* Mn-Ni compound MnNi (space group C2/m): r2SCAN+rVV10 theoretical density 7.92 g/cm3, formation energy with respect to competing phases 282 meV/atom, cohesive energy of the solid 4.19 eV/atom, electronic density of states at the Fermi level N(E_F) 0.78 per eV per atom
* Mg-Pb compound MgPb5 (space group R-3): DFT-r2SCAN theoretical density 9.81 g/cm3, formation energy with respect to competing phases 64 meV/atom, cohesive energy of the solid 2.61 eV/atom, electronic density of states at the Fermi level N(E_F) 0.42 per eV per atom
* BaSrH3Cl (space group P3m1): r2SCAN+rVV10 theoretical density 3.95 g/cm3, formation energy with respect to competing phases 31 meV/atom, cohesive energy of the solid 3.35 eV/atom
* titanium oxide Ti8O11 (space group C2/m): r2SCAN+U largest atom-resolved magnetic moment 1.04 μ_B, saturation magnetic polarisation J_s 0.00 T
* samarium thorium cobalt boride Sm4ThCo2B6 (space group R-3m): DFT-r2SCAN (remark: 4f moments left out) magnetization M 0.00 μB/atom
* ReMnRu (space group Amm2): DFT-r2SCAN largest atom-resolved magnetic moment 3.27 μ_B, saturation magnetic polarisation J_s 0.00 T, magnitude of the spin polarisation P at the Fermi energy 0.0 %, energetic preference for ferromagnetism over the lowest-lying alternative ordering -283.7 meV per magnetic atom
* vanadium manganese osmium germanide VMnOs4Ge2 (space group P4/mmm): DFT-r2SCAN magnetization M 0.51 μB/atom
* half-Heusler LuPdBi: r2SCAN+rVV10 enthalpy of formation -0.96 eV/atom
* lithium cobalt oxide Li4Co3O7 (space group P1): r2SCAN+U mean atomic volume 8.1 Å^3/atom
* potassium cobalt fluoride K3CoF6 (space group P21/c): r2SCAN+U mean atomic volume 16.2 Å^3/atom
* UPS (space group I4mm): DFT-PBE largest atom-resolved magnetic moment 1.93 μ_B, saturation magnetic polarisation J_s 0.46 T, magnitude of the spin polarisation P at the Fermi energy 78 %, energetic preference for ferromagnetism over the lowest-lying alternative ordering 1 meV per magnetic atom; vs experiment: UPS (P4/nmm): saturation moment per atom 0.3433 μB (single crystal, 20 K, vibrating-sample magnetometry); UPS (ZrSiS type, P4/nmm): ordered moment 1.6 μB (for U)
* CsAuICl2 (space group I4/mmm): DFT-r2SCAN enthalpy of formation -1.09 eV/atom
* K2FeAuF6 (space group Fm-3m), transition: Néel: r2SCAN+U fit to orders, Monte Carlo T_N (fit to magnetic configurations) 30 K
* rubidium iron oxide Rb4Fe10O17 (space group P-1): DFT-r2SCAN (remark: the magnetic order is undecided) magnetization M 0.15 μB/atom
* NiZr3SbTe5 (space group P-1): DFT-r2SCAN enthalpy of formation -0.86 eV/atom
* CuAuBr4 (space group P42/m): r2SCAN+rVV10 enthalpy of formation -0.26 eV/atom
* calcium tungsten oxide Ca3WO6 (space group R-3): DFT-r2SCAN theoretical density 4.79 g/cm3, cohesive energy of the solid 6.19 eV/atom
* potassium copper manganese oxide KCuMn2O6 (space group C2/m): r2SCAN+U enthalpy of formation -1.66 eV/atom
* Mn2VF6 (space group P42/mnm): DFT-PBE theoretical density 3.83 g/cm3, formation energy with respect to competing phases 73 meV/atom, cohesive energy of the solid 4.61 eV/atom
* CdCrO3(SO4) (space group P21): DFT-r2SCAN bulk modulus K 17 GPa
* CrBe2 (space group Fd-3m): DFT-r2SCAN theoretical density 4.07 g/cm3, cohesive energy of the solid 3.97 eV/atom; vs experiment: CrBe2 (P63/mmc): density 4.245 g/cm³ (X-ray density)
* silver manganese selenide AgMn3Se4 (space group I-42m): r2SCAN+rVV10 magnetization M 1.75 μB/atom
* cesium lithium scandium chloride Cs2LiScCl6 (space group P-3m1): r2SCAN+rVV10 bulk modulus K 19 GPa
* NdNiO3 (space group Pnma): DFT-PBE enthalpy of formation -2.09 eV/atom
* potassium sodium manganese phosphide K2NaMnP2 (space group Ibam): DFT-PBE theoretical density 2.40 g/cm3, formation energy with respect to competing phases 34 meV/atom, cohesive energy of the solid 2.66 eV/atom, electronic density of states at the Fermi level N(E_F) 0.54 per eV per atom
* Y3Mg2N4Cl (space group P-3m1): DFT-r2SCAN magnetization M 0.00 μB/atom
* lanthanum cobalt oxide La3CoO (space group P-3m1): DFT-r2SCAN theoretical density 6.23 g/cm3, cohesive energy of the solid 5.02 eV/atom, electronic density of states at the Fermi level N(E_F) 0.536 per eV per atom
* BiVO4 (space group Cc): DFT-PBE calculated direct gap E_g^dir 3.20 eV
* vacancy-ordered double perovskite Cs2PdI6: HSE06 under pressure (with r2SCAN+rVV10's cells and pressures) dE_g/d(ln V) (HSE06) 3.15 eV, HSE06 volume deformation potential of the minimum direct band gap 3.05 eV
* praseodymium yttrium sulfide PrYS3 (space group R32): DFT-HSE06 (remark: 4f levels left out) calculated direct gap E_g^dir 3.45 eV
* palladium rhenium chloride PdReCl6 (space group P-31c): r2SCAN+rVV10 mean atomic volume 23.8 Å^3/atom
* Mg(CN)2 (space group P-3m1): DFT-HSE06 calculated band gap 5.50 eV